Simulation summary

crystal & symmetry & system & theory & remark & result & experiment \\
\hline
Ba4O3 & R-3m & - & DFT (r2SCAN) & - & rms electron velocity at the Fermi level 3.68 10⁵ m/s; a-axis plasma frequency 2.66 eV; ω$_p$,b 2.66 eV; ω$_p$ (E ∥ c) 1.66 eV; in-plane ⟨ω$_p$⟩ (r2SCAN) 2.66 eV & - \\
Be$_2$GeSiAs$_4$ & I$\bar{4}$ & - & DFT (r2SCAN) & - & volume 19.4 Å³/atom & - \\
BaS5Th2(010) surface & P21/c, monoclinic & - & r2SCAN+rVV10 & - & ionization potential 6.04 eV & - \\
Ge2AsTe6 & C2/c & - & r2SCAN+rVV10, from the Fermi surface & - & direction-averaged plasma frequency 2.58 eV & - \\
Ca$_3$In$_4$Sn intermetallic & Cmcm & - & r2SCAN+rVV10 & - & E$_{form}$ -0.59 eV atom⁻¹ & - \\
MnV$_2$O$_5$ (manganese vanadium oxide) & Cmcm & temperature: 300 & Boltzmann equation in the hybrid HSE06 & without scattering by spins & directionally averaged HSE06 κ$_L$ at 300 K 5.21 W/mK; κ$_L$ along the lowest-κ direction at 300 K (HSE06, BTE) 3.58 W/mK; HSE06 Boltzmann-transport lattice thermal conductivity anisotropy (highest/lowest direction) at 300 K 1.92 & - \\
BiSbS$_3$ & Pnma & - & HSE06, with r2SCAN's spin-orbit correction & - & calculated photodiode E$_g$ 1.31 eV & - \\
MgHg2Te3 & Cc & - & r2SCANh & - & E$_{form}$ -0.52 eV atom⁻¹ & - \\
Ca3Ir4Ge4 & I-43m & (211) surface & DFT (r2SCAN) & - & γ$_{surf}$ 1.34 J/m2 & - \\
Ho$_5$Pt$_2$Te$_2$ (holmium platinum telluride) & Cmce & - & hybrid DFT (HSE06) & - & mass per unit volume 10.50 g cm⁻³; energy relative to competing phases -7 meV/atom & - \\
KMgBO$_3$ & P2$_1$3 & - & hybrid DFT (HSE06) & - & calculated band gap 6.18 eV & - \\
La2B4O9 & P-1 & (10-1) surface & r2SCAN+rVV10 & - & γ$_{surf}$ 0.97 J/m2 & - \\
Heusler Fe$_2$MnSi & - & - & DFT (r2SCAN) & - & mass per unit volume 7.50 g cm⁻³; energy relative to competing phases 85 meV/atom; cohesive energy (E$_{coh}$) 4.49 eV atom⁻¹; Fermi-level density of states 0.58 per eV per atom & - \\
AlTi$_2$O$_5$ (aluminum titanium oxide) & C2/m & (110) face & DFT (r2SCAN) & - & γ$_{surf}$ 1.03 J/m2 & - \\
AgCd$_2$AlS$_4$ (silver cadmium aluminum sulfide) & I$\bar{4}$2m & - & Boltzmann equation in r2SCAN+rVV10 & - & off-diagonal fraction κ$_{OD}$/κ$_L$ at 300 K (BTE, r2SCAN) 4.57 %; r2SCAN Boltzmann-transport lattice thermal conductivity anisotropy (highest/lowest direction) at 300 K 1.06; lowest directional κ$_L$ at 300 K (r2SCAN, phonon BTE) 1.89 W/mK; r2SCAN BTE mode-averaged phonon linewidth normalized by frequency at 300 K 2.55 %; direction-averaged lattice contribution to the thermal conductivity at 300 K from Boltzmann transport theory at the r2SCAN level 1.97 W/mK & - \\
columbite-type CdV$_2$O$_6$ & - & - & HSEsol & - & volume 10.7 Å³/atom & CdV2O6 (C2/m): volume 12.01 Å³/atom (diffraction) \\
Fe2GeO5 & Pnnm & - & r2SCAN+U & - & dω/dP of the highest-frequency Γ-point mode 4.71 cm⁻¹ per GPa; mode Grüneisen parameter of the highest-frequency zone-center phonon 0.67; dω/dP of the highest Raman-active mode 4.71 cm⁻¹ per GPa; min. mode Gruneisen parameter at Γ (wavenumbers over 50 cm⁻¹) -4.71; bulk modulus under hydrostatic pressure 127 GPa; maximum zone-center phonon frequency without the nonanalytic correction 897 cm^-1 & - \\
Pa$_2$Co$_6$B (protactinium cobalt boride) & Fm$\bar{3}$m & (110) face & DFT (r2SCAN) & - & work function φ 4.02 eV & - \\
CsCl-type LiAg & - & - & phonons alone in r2SCAN, at 300 K & - & r2SCAN electron mean free path at 300 K 14.2 nm & - \\
Ca$_4$Pd$_5$P$_5$ (calcium palladium phosphide) & Cmcm & - & r2SCAN+rVV10 & - & calculated band gap 0.00 eV & - \\
Hf$_2$CuGe$_2$ (hafnium copper germanide) & C2/m & (20$\bar{1}$) face & DFT (r2SCAN) & - & γ$_{surf}$ 1.47 J/m2 & - \\
chalcopyrite ZnSiAs$_2$ & - & - & strained cells' levels (r2SCAN, without spin-orbit coupling) & - & hole deformation potential 1.6 eV & - \\
B6As & R-3m & (10-11) surface & DFT (r2SCAN) & - & γ$_{surf}$ 2.23 J/m2 & - \\
Cu3VO4 & Cm & no spin & r2SCAN+U & - & volume 11.5 Å³/atom & - \\
Ag$_2$MgGeTe$_4$ & I$\bar{4}$ & temperature: 900, bands: hse06, carriers: electrons, doping: 19 & AMSET without the carriers' screening of phonons (r2SCAN's bands fitted to HSE06's, with spin-orbit coupling) & - & relative contribution of polar optical phonons to electron scattering in the pure crystal at 900 K 82 %; electron POP scattering rate at 900 K (undoped crystal) 80.8 per ps; n-type electrical conductivity from AMSET at a carrier density of 10¹⁹ cm⁻³ and T = 900 K 47 S/cm; S (AMSET, n$_e$ = 10¹⁹ cm⁻³, T = 900 K) -367 uV/K & - \\
Dy2Hg3 & I4/mmm & - & isotropic Eliashberg theory in r2SCAN & - & superconducting transition temperature from isotropic Eliashberg theory 0.2 K & - \\
Ca$_4$Cu$_3$Ga intermetallic & Pmm2 & - & DFT-PBEsol & - & magnetization M 0.00 μB per atom & - \\
Cs$_2$Te$_3$ (cesium telluride) & Cmc2$_1$ & - & AMSET without the carriers' screening of phonons (r2SCAN's bands fitted to HSE06's, with spin-orbit coupling) & - & hole mobility at 600 K (AMSET) 1 cm² V⁻¹ s⁻¹; (S²σ)_max for hole doping (AMSET, T = 600 K) 2.8 μW/(cm K²); Seebeck coefficient calculated with AMSET at 600 K and a hole concentration of 10¹⁹ cm⁻³ 531 uV/K; maximum p-type thermoelectric figure of merit at 600 K (assumed κ$_L$) 0.16; μ$_h$ (AMSET, 600 K, second-best axis) 2 cm² V⁻¹ s⁻¹; inverse hole lifetime due to polar phonons in the impurity-free crystal at 600 K 453.7 per ps & - \\
LiBi$_3$O$_6$ (lithium bismuth oxide) & P2$_1$/c & - & r2SCANh & - & calculated min. direct gap 2.84 eV; calculated fundamental gap including spin–orbit effects 2.72 eV; mass per unit volume 8.97 g cm⁻³; energy relative to competing phases 50 meV/atom & - \\
AuCd$_3$ intermetallic & Pm$\bar{3}$m & - & r2SCAN, with independent particles & - & k$_{film}$(193 nm) 1.32; real part of the film's complex refractive index at 193 nm 0.66; thickness giving an optical density (OD) of 3 at a wavelength of 193 nm 88 nm & - \\
rock-salt CaO & Fm$\bar{3}$m & - & r2SCAN+U & - & volume 13.8 Å³/atom & volume 13.91 Å³/atom (diffraction) \\
Ga$_2$SiTe & I$\bar{4}$2d & - & r2SCAN's bands fitted to HSE06's (with spin-orbit coupling) & - & SOC-included HSE06 gap of the input bands 1.28 eV & - \\